First-principles data

formula  space group  system  theory  theoretical band gap [eV]  lab value
LiPu2N3  Immm  -  HSE06  1.10  -
Rb2Rh2NpS6  C2/m, No. 12  -  r2SCAN  0.98  -
Ca5TaN4F2  Amm2, No. 38  -  HSE06  1.04  -
K2CuNbS4  Fddd, No. 70  on the r2SCAN+rVV10 structure  G0W0@HSE06  3.72  -
chalcopyrite ZnSnN2  I-42d  -  GW (G0W0@r2SCAN)  1.12  -
Cu2CdGeTe2Se2  Fmm2  -  GW (G0W0@HSE06)  0.86  -
sulvanite-type copper tantalum sulfide  -  -  GW (G0W0@r2SCAN)  3.12  optical gap 2.7 eV (at an unstated temperature, by optical absorption)
RbMnFe2Cl8  C2/m, No. 12  -  HSE06  0.48  -
AlVTe2O8  P2_1/c, No. 14  on the r2SCAN+rVV10 structure  G0W0@r2SCAN, plus r2SCAN's shift by spin-orbit coupling  4.46  band gap 2.9 eV (UV-vis diffuse reflectance)
Rb2NaNiF6  I4/mmm, No. 139  -  r2SCAN+U  1.13  -
wurtzite-stannite Cu2CdSiS4  -  on the r2SCAN structure  G0W0@HSE06  2.71  band gap 2.45 eV (wurtz-stannite, 300 K, indirect)
AgHg2AlS4  I-42m, No. 121  -  GW (G0W0@r2SCAN)  1.78  -
CuIn2PS2  I-4m2  -  GW (G0W0@HSE06)  1.17  -
Sr5As3  P6_3/mcm, No. 193  -  HSE06  0.75  -
CdxZn1−xSnAs2 (x = 0.1)  I-42d, No. 122  substitutionally disordered alloy  HSE06  0.70  -
LiSc3Cl8  R-3m  -  HSE06  0.50  -
PaNpO4  R-3m, No. 166  -  HSE06  1.36  -
V5Se2S6  C2/m, No. 12  -  HSE06  0.66  -
wurtzite-stannite Cu2CdGeS4  Pmn21  -  GW (G0W0@r2SCAN)  1.64  band gap 2.05 eV (orthorhombic wurtzite-like, quoted from earlier experiment)
Ag2SnSeS2  Cmc2_1, No. 36  -  GW (G0W0@r2SCAN)  1.16  -
Na2Sc2UTe6  C2/m, No. 12  -  r2SCAN+rVV10  0.54  -
tetragonal silver tetraiodomercurate  -  -  GW (G0W0@r2SCAN)  2.76  Ag2HgI4 (I-4): band gap 2.45 eV (nanostructure, diffuse reflectance)
Na3VB6O13  P2_12_12_1, No. 19  on the r2SCAN structure  G0W0@HSE06  6.80  -
TiGeSe3  P-1, No. 2  -  HSE06  1.42  -